## CaSiP2 [#92]
r2SCAN results
bulk modulus K: 65 GPa

## BaMgIn2 [#166]
r2SCAN results
EFG tensor eigenvalue Vzz for Ba: -1.96 ×10²¹ V/m²
EFG asymmetry parameter η at the Ba site: 0.00
absolute value of the nuclear quadrupole coupling constant of barium: 11.2 MHz
position of the highest-frequency peak in the barium NQR spectrum: 5.59 MHz
EFG tensor eigenvalue Vzz for Mg: 1.63 ×10²¹ V/m²
EFG asymmetry parameter η at the Mg site: 0.00

## ordered CdTe0.5Se0.5 [#115]
r2SCAN+rVV10 results
effective mass of electrons in the (001) plane: 0.10 m₀
c-axis electron effective mass: 0.098 m₀

## Y2ScMgN [#123]
r2SCAN results
σ_abs/V for a small spherical nanoparticle in water at λ = 400–700 nm: 17 μm²/μm³
σ_abs/V for a small spherical nanoparticle in water at λ = 700–1350 nm: 6.9 μm²/μm³

## Cs4UO2(CO3)3 [C2/c]
r2SCAN results
ΔHf: -2.21 eV/atom

## Y2CuZn3 [#25]
r2SCAN results
elastic stiffness constant C11: 80.8 GPa
elastic stiffness constant C12: 54.5 GPa
elastic stiffness constant C13: 60.2 GPa
elastic stiffness constant C22: 146 GPa
elastic stiffness constant C23: 58.6 GPa
elastic stiffness constant C33: 143 GPa

## La3Ni2Pd2Ge4 [#71]
r2SCAN results
interband imaginary permittivity ε″ at 3 eV: 11
interband imaginary permittivity ε″ at 5 eV: 8.5

## Ca5Ge2N6 [#15]
r2SCAN results
mh at 20° to [100]: 0.91 m₀
effective hole mass 12° away from the [101] direction: 2.1 m₀
effective hole mass parallel to b: 11 m₀

## Na3LaU2N6 [#12]
r2SCAN results
valence-band separation Ev1 − Ev2: 0.65 eV

## Zr5Nb [#65]
r2SCAN results
ΔHf: 0.10 eV/atom

## Li4YSbO6 [C2]
r2SCAN results
m*_DOS (electrons): 0.54 m₀
NC (300 K): 1e+19 cm⁻³
E_CB2 − E_CB1: 2.90 eV
mh*: 4.1 m₀
density of states effective mass of holes: 7.8 m₀
effective density of states in the valence band at 300 K: 5.5e+20 cm⁻³

## CdZnTiO4 [#63]
r2SCAN shifted to the HSE06 gap results
RI at 589 nm (along a): 1.98
refractive index along the b axis at 589 nm: 2.05
c-axis refractive index at 589 nm: 2.07

## Tb3InN [#221]
r2SCAN results
elastic shear modulus: 69.3 GPa
Young modulus: 167 GPa
Poisson's ratio ν: 0.20
density: 8.95 g/cm^3
bulk modulus under hydrostatic loading: 93.4 GPa
universal elastic anisotropy index: 0.02

## GdIr2 [#227]
r2SCAN results
μ0M: 1.52 T
DOS spin polarization at EF: 14 %
experiment: net moment 2.33 μB/atom (roughly, by magnetic measurements)

## TlLaSiS4 [#4]
r2SCAN+rVV10 results
average Bader charge of Tl: 0.70 e
average Bader charge of La: 1.95 e
average Bader charge of Si: 2.70 e
average Bader charge of S: -1.34 e

## beta-CeS2
r2SCAN results
intraband plasma frequency: 0.26 eV
√⟨v_F²⟩: 1.51 ×10⁵ m/s
minimum plasma frequency: 0.18 eV
largest principal value of ωp: 0.33 eV
product of resistivity and electron mean free path along the most favourable axis: 957 ×10⁻¹⁶ Ω m²
spin polarization of the current: 100 %

## CrHf3Se8 [#166]
r2SCAN+rVV10 results
unsigned on-site spin magnetic moment (Cr, w/ SOC): 2.83 Bohr magnetons

## Sr3Cu3Zn8 [Immm]
r2SCAN results
Bader volume averaged over Sr sites: 20.2 Å^3
Bader volume averaged over Cu sites: 19.0 Å^3
Bader volume averaged over Zn sites: 20.2 Å^3

## La2IrPd3Sb4 [#115]
r2SCAN results
interband imaginary permittivity ε″ at 3 eV: 11
interband imaginary permittivity ε″ at 5 eV: 9.0

## Cs2LiNbS4 [#2]
r2SCAN+rVV10 shifted to the HSE06 gap results
direct absorption onset at α = 1 μm⁻¹: 3.51 eV
calculated absorption threshold measured from the band-gap energy: 0.11 eV
direct absorption onset at α = 10 μm⁻¹: 3.63 eV
linear absorption coefficient (direct transitions, 589 nm): 0.00 per μm
ideal solar cell efficiency for a 0.5 μm thick absorber with direct absorption only: 1.2 %

## CdGa2Te2Se2 [#5]
r2SCAN+rVV10 results
elastic stiffness constant C11: 74.8 GPa
elastic stiffness constant C12: 30.7 GPa
elastic stiffness constant C13: 14.0 GPa
elastic stiffness constant C22: 49.9 GPa
elastic stiffness constant C23: 31.3 GPa
elastic stiffness constant C33: 60.0 GPa

## Ti8CoAg3 [#123]
r2SCAN results
average volume per atom: 16.4 Å^3/atom

## RbMn3O8 [C2/m]
r2SCAN+U results
average Bader charge of Rb: 0.91 e
average Bader charge of Mn: 2.03 e
average Bader charge of O: -0.87 e

## La2MgNi2 [#65]
r2SCAN results
n(La 5d) per atom summed over filled states: 2.5
occupied La 5d band centre relative to EF: -1.89 eV
n(La 4f) per atom summed over filled states: 0.2
occupied La 4f band centre relative to EF: -1.44 eV
n(Ni 3d) per atom summed over filled states: 8.9
occupied Ni 3d band centre relative to EF: -1.77 eV